First-principles data

Ca3Ag3BiP2 in P-6, hexagonal; PET-MAD-S 1.6 (machine-learned potential) (remark: without LO-TO splitting); highest Γ-point phonon frequency: 236 cm-1
Ni5PbAs in P4/mmm, tetragonal; DFT (PBEsol) (remark: without LO-TO splitting); highest Γ-point phonon frequency: 296 cm-1
NaLiTlPO4 in I-4; MACE-MPA-0 (machine-learned potential) (remark: without LO-TO splitting); highest Γ-point phonon frequency: 917 cm-1
CuZnHgBTe4 in I-4, tetragonal; PET-OMAD-S (machine-learned potential) (remark: without LO-TO splitting); highest Γ-point phonon frequency: 524 cm-1
C4H2N2O4 in P2_1/c, monoclinic, at 1.5 GPa; r2SCAN+D3(BJ) (remark: without LO-TO splitting); highest Γ-point phonon frequency: 3276 cm-1
CdAu4As2 in R-3m, rhombohedral; PET-OMAD-S (machine-learned potential) (remark: without LO-TO splitting); highest Γ-point phonon frequency: 141 cm-1
AgInS2 (silver indium disulfide) in P3m1, trigonal, on the lattice of AgInSe2; DFT (PBEsol) (remark: without LO-TO splitting); highest Γ-point phonon frequency: 287 cm-1
RbAlPH in P6_3mc, hexagonal; DFT (PBEsol) (remark: without LO-TO splitting); highest Γ-point phonon frequency: 1659 cm-1
TaWMo2Se8 in P-6m2; GFN1-xTB (tight binding) (remark: doubtful: it relaxed to a cell whose proportions differ from the given one's by over 8%; without LO-TO splitting); highest Γ-point phonon frequency: 300 cm-1
Ag2HgGeS4 in I-42m, tetragonal; PET-OMAD-S+D3(BJ) (machine-learned potential) (remark: without LO-TO splitting); highest Γ-point phonon frequency: 377 cm-1
VMo5Sn2 in P-4m2; MACE-MPA-0 (machine-learned potential) (remark: without LO-TO splitting); highest Γ-point phonon frequency: 229 cm-1
GaAl4AsSb4 in Imm2; PET-OMAD-S+D3(BJ) (machine-learned potential) (remark: without LO-TO splitting); highest Γ-point phonon frequency: 348 cm-1
CBrN in P4/nmm, at 1.5 GPa; HSE06+D3 (remark: without LO-TO splitting); highest Γ-point phonon frequency: 2334 cm-1; vs observed: CBrN (Pmmn) at ambient pressure: highest zone-centre phonon 2190 cm⁻¹ (polycrystal, 78 K, Raman)
HfPt2SSe5 in Cm; PET-OMAD-S+D3(BJ) (machine-learned potential) (remark: doubtful: it relaxed to a cell whose proportions differ from the given one's by over 8%; without LO-TO splitting); highest Γ-point phonon frequency: 321 cm-1
Pt2Ni2GeSi in P4mm; hybrid DFT (HSE06) (remark: without LO-TO splitting); highest Γ-point phonon frequency: 435 cm-1
SrCaAu2F8 in I422, tetragonal; SevenNet-0 (machine-learned potential) (remark: without LO-TO splitting); highest Γ-point phonon frequency: 398 cm-1
TiZnCd2In3 in C2/m, monoclinic; MACE-MPA-0 (machine-learned potential) (remark: without LO-TO splitting); highest Γ-point phonon frequency: 187 cm-1
Cs3Rb2AuSbAs in R3m, rhombohedral; PET-OMAD-S (machine-learned potential) (remark: without LO-TO splitting); highest Γ-point phonon frequency: 199 cm-1
Np in P4/nmm, +1% biaxial strain in the (001) plane; DFT (PBEsol) (remark: without LO-TO splitting); highest Γ-point phonon frequency: 141 cm-1
In3GaP4 in Amm2, orthorhombic, +2.25% biaxial strain in the (001) plane; DFT (PBEsol) (remark: without LO-TO splitting); highest Γ-point phonon frequency: 331 cm-1
Zr2MnIn in P4/mmm, tetragonal; DFT (PBEsol) (remark: without LO-TO splitting); highest Γ-point phonon frequency: 215 cm-1
Sc2InTe in P63/mmc; PET-OMat-S (machine-learned potential) (remark: without LO-TO splitting); highest Γ-point phonon frequency: 223 cm-1
NaBiTi2O6 (BNT) in P4mm, tetragonal; MACE-MPA-0 (machine-learned potential) (remark: doubtful: it relaxed to a cell whose proportions differ from the given one's by over 8%; without LO-TO splitting); highest Γ-point phonon frequency: 785 cm-1
C3F3BrN2S3 in P2_1/m, monoclinic; rVV10 (remark: without LO-TO splitting); highest Γ-point phonon frequency: 1383 cm-1
NaLuTe2 in R-3m, rhombohedral; PET-OMAD-S+D3(BJ) (machine-learned potential) (remark: without LO-TO splitting); highest Γ-point phonon frequency: 172 cm-1
Zn2Cd3S3Se2 in R3m, rhombohedral; PET-OMat-S (machine-learned potential) (remark: without LO-TO splitting); highest Γ-point phonon frequency: 304 cm-1
ScRhGeAl4 in P4/mmm, tetragonal; hybrid DFT (HSE06) (remark: without LO-TO splitting); highest Γ-point phonon frequency: 370 cm-1
C3S8 in P-1; PET-OMat-S+D3(BJ) (machine-learned potential) (remark: without LO-TO splitting); highest Γ-point phonon frequency: 1386 cm-1
Cu2In2S3Te in C2, monoclinic; MACE-MPA-0+D3(BJ) (machine-learned potential) (remark: without LO-TO splitting); highest Γ-point phonon frequency: 300 cm-1
ScLiHfSe4 in Imma, orthorhombic; MACE-MPA-0+D3(BJ) (machine-learned potential) (remark: without LO-TO splitting); highest Γ-point phonon frequency: 358 cm-1
Ag4HgGe2O7 in Cc, monoclinic; MACE-MPA-0+D3(BJ) (machine-learned potential) (remark: without LO-TO splitting); highest Γ-point phonon frequency: 679 cm-1
Ni3Ag7 in C2/m, monoclinic; PET-OMat-S (machine-learned potential) (remark: without LO-TO splitting); highest Γ-point phonon frequency: 194 cm-1